compound	symmetry	system	method	remark	result	experiment
trigonal ZnCdMgS3	P3m1	-	MACE-MPA-0 (machine-learned potential)	-	arithmetic mean of the Voigt and Reuss shear moduli 20.17 GPa; VRH Young's modulus 54.08 GPa; single-crystal elastic constant C11 89.82 GPa; single-crystal elastic constant C12 41.64 GPa; single-crystal elastic constant C13 36.28 GPa; single-crystal elastic constant C33 102.4 GPa	-
tetragonal ordered GaP0.8Sb0.2	I-4m2	-	r2SCAN meta-GGA	-	theoretical bandgap 1.04 eV	-
AlB5As6	Amm2	-	DFT-LDA	-	theoretical lowest direct bandgap 0.664 eV	-
tetragonal MoW3GeSi7	I4mm	-	SevenNet-0 (machine-learned potential)	-	bulk modulus B 201 GPa	-
tetragonal ordered Si0.5Ge0.5	I-4m2	-	GFN1-xTB (tight binding)	-	average volume per atom 23.0 Å³/atom	-
cubic cobalt ferrite	Fd-3m	(001) in-plane biaxial strain of +0.5%	LAK	doubtful: the cell isn't fully relaxed	total magnetic moment per atom 1.86 Bohr magnetons per atom	unstrained CoFe2O4 (spinel, Fd-3m): saturation moment per atom = 0.529 μB (0 K)
rhombohedral NbTaLi2S6	R3	(0001) in-plane biaxial strain of +2%	rSCAN	-	theoretical lowest direct bandgap 1.196 eV	-
Y2C2IBr	-	sheet, +2% uniaxial strain along a shortest lattice vector	DFT (PBE)	-	a-axis lattice constant 3.922 Å; b lattice parameter 7.151 Å; mean nearest-neighbour distance 2.222 Å; distance between the outermost atomic planes 6.762 Å; shortest bond length from Br to its first coordination sphere 2.911 Å; largest Br–ligand distance in the first coordination shell 3.088 Å	-
wurtzite cadmium sulfide	-	-	DFT (PBEsol)	-	θD^el 217.9 K	Debye temperature = 219 K (wurtzite, 0 K)
Ba2ZrTiO6	P4/mmm	started as P4/mmm	RPBE	-	theoretical lowest direct bandgap 2.074 eV	-
Li4Au3Cu3Ge2	Cm	-	DFT (PBE)	-	shortest bond length from Ge to its first coordination sphere 2.446 Å; largest Ge–ligand distance in the first coordination shell 2.609 Å	-
orthorhombic Nb2Se5	Pmm2	-	DFT (PBEsol)	-	average volume per atom 25.5 Å³/atom	-
rhombohedral Sn2NiPtTi2	R3m	-	DFT (PBEsol)	-	average volume per atom 18.2 Å³/atom	-
trigonal ordered Sn0.25Ge0.75	P3m1	-	r2SCAN meta-GGA	-	DOS within ~0.2 eV of EF 0.050 states/eV per atom	-
trigonal Al2NP	P-3m1	-	PW91	-	DOS within ~0.2 eV of EF 0.207 states/eV per atom	-
Mo2Ga5	P4/mbm	-	DFT (PBEsol)	-	DOS within ~0.4 eV of EF 0.471 states/eV per atom	-
high cristobalite (silica)	-	-	rigid-ion Morse (force field)	-	average volume per atom 17.0 Å³/atom	volume = 15.04 Å³/atom (diffraction)
molybdenum diselenide	-	two-dimensional structure, uniaxially strained in-plane by -1.2%, normal to a shortest lattice vector	PET-OMat-S (machine-learned potential)	without LO-TO splitting	highest optical phonon frequency at Γ 347 1/cm	-
monoclinic Ga4ZnCdO8	C2/m	(001) in-plane biaxial strain of +0.5%	DFT (PBE)	-	average electron effective mass 0.18 m_e	-
HfNb3N4	Pm-3m	-	DFT (PBE)	doubtful: it includes the strain energy of another functional's geometry	enthalpy of formation -1.16 eV/atom	-
lonsdaleite (carbon)	P63/mmc	4 GPa	PBEsol+D3	-	average electron effective mass 0.37 m_e	C (diamond, Fd-3m) at ambient pressure: electron mass = 0.386 m_e (single crystal, conductivity, time-resolved cyclotron resonance)
hexagonal ordered Ge1.5Sn1.5N4	P-6	-	HSE06@PBE	-	theoretical bandgap 1.99 eV	-
Al4P3As	Cm	-	DFT (PBE)	-	directionally averaged hole effective mass (harmonic mean) 0.318 m_e; arithmetic mean of the Voigt and Reuss shear moduli 45.22 GPa; VRH Young's modulus 113.8 GPa; polycrystalline Poisson's ratio ν (Hill average) 0.259; Vickers hardness (empirical model) 6.828 GPa	-
tetragonal CrTiPb2O6	P4/mmm	-	DFT-LDA	-	average volume per atom 11.3 Å³/atom	-